How well do first-principles methods describe Zn2(TeO3)Cl2 (Pccn)?

Volume: calculated: r2SCAN+rVV10 18.91 Å³/atom; r2SCAN+D4 19.1 Å³/atom | expt.: 19.34 Å³/atom (123 K, diffraction)